Computed values

Fe5Pt6Ga [#71] was studied in r2SCAN meta-GGA, where its mean atomic volume equals 14.1 Å3/atom. LiHfS2 [#160] was studied in r2SCAN meta-GGA, where its mean atomic volume equals 17.9 Å3/atom. Sc2Fe3Al [#194] was studied in r2SCAN meta-GGA, where its mean atomic volume equals 15.3 Å3/atom. Within r2SCAN meta-GGA, NaScS2 [#166] is found to have a mean atomic volume of 20.0 Å3/atom. LaIn2Bi [P4/mmm] was studied in DFT (PBEsol), where its mean atomic volume equals 27.5 Å3/atom. Within r2SCAN+D4, Tb2CBr2 [R-3m] is found to have a mean atomic volume of 24.2 Å3/atom. Within r2SCAN+rVV10, Sc2GeTe4 [#166] is found to have a mean atomic volume of 29.1 Å3/atom. Within HSE06 hybrid DFT, Zn4Fe4Rh3SiO16 [#2] is found to have a mean atomic volume of 10.6 Å3/atom. Within HSE06+D3, CaSnCl4 [#12] is found to have a mean atomic volume of 28.0 Å3/atom. PtSe2 [#166] was studied in r2SCAN+rVV10, where its mean atomic volume equals 22.6 Å3/atom. As measured, PtSe2 (P-3m1) has a volume of 20.18 Å³/atom (diffraction). Ag7InAl8S16 [#82] was studied in r2SCAN meta-GGA, where its mean atomic volume equals 21.8 Å3/atom. Cd4BeTe5 [#160] was studied in r2SCAN+rVV10, where its mean atomic volume equals 32.2 Å3/atom. IrSbSe4 [C2/m] was studied in r2SCAN meta-GGA, where its mean atomic volume equals 25.4 Å3/atom. Within r2SCAN meta-GGA, HfNb3C4 [C2/m] is found to have a mean atomic volume of 11.5 Å3/atom. AgIr2O6 [#162] was studied in r2SCAN meta-GGA, where its mean atomic volume equals 12.1 Å3/atom. Within r2SCAN meta-GGA, Sc8As3Se4 [#12] is found to have a mean atomic volume of 21.2 Å3/atom. CsPO3 [#14] was studied in r2SCAN+rVV10, where its mean atomic volume equals 18.0 Å3/atom. Within HSE06 hybrid DFT, Sr8Cu16O15Se [#42] is found to have a mean atomic volume of 15.4 Å3/atom. Within r2SCAN meta-GGA, Ag16Mg7CdGe8O32 [#82] is found to have a mean atomic volume of 13.9 Å3/atom. Within r2SCAN meta-GGA, TiGeO3 [#148] is found to have a mean atomic volume of 14.7 Å3/atom. Within r2SCAN meta-GGA, Zn2TiO4 [#62] is found to have a mean atomic volume of 13.6 Å3/atom. Measurements on Zn2TiO4 (P4322) find a volume of 10.81 Å³/atom (diffraction). LaMgAl4 [P6/mmm] was studied in r2SCAN meta-GGA, where its mean atomic volume equals 21.3 Å3/atom. Within r2SCAN+U, SnMo5O8 [P21/c] is found to have a mean atomic volume of 13.1 Å3/atom. CaLaPt2 [#38] was studied in r2SCAN meta-GGA, where its mean atomic volume equals 24.0 Å3/atom.